At the PET-MAD-S 1.6+D3(BJ) (machine-learned potential) level, ZB InP (under 6 GPa pressure) shows a mean lattice thermal conductivity at 300 K of 47.18 W/(m K) and a mean lattice thermal conductivity at 300 K with a single isotope of each element of 47.58 W/(m K). As measured, InP (zincblende, F-43m) at ambient pressure has a thermal conductivity of 0.7 W/(cm K) (300 K).
According to PET-OMAD-S (machine-learned potential), Cd2SeTe [P-4m2] (remark: without LO-TO splitting) has a highest zone-center phonon of 168 cm⁻¹.
According to EAM (force field), AlAg [P4/nmm] has a volume of 17 Å³ per atom. Measurements on AlAg (R-3m) find a volume of 17.18 Å³/atom (diffraction).
At the GGA-PBEsol level, LaYO3 [P3m1] (under 3 GPa pressure) shows an electron effective mass of 0.97 electron masses.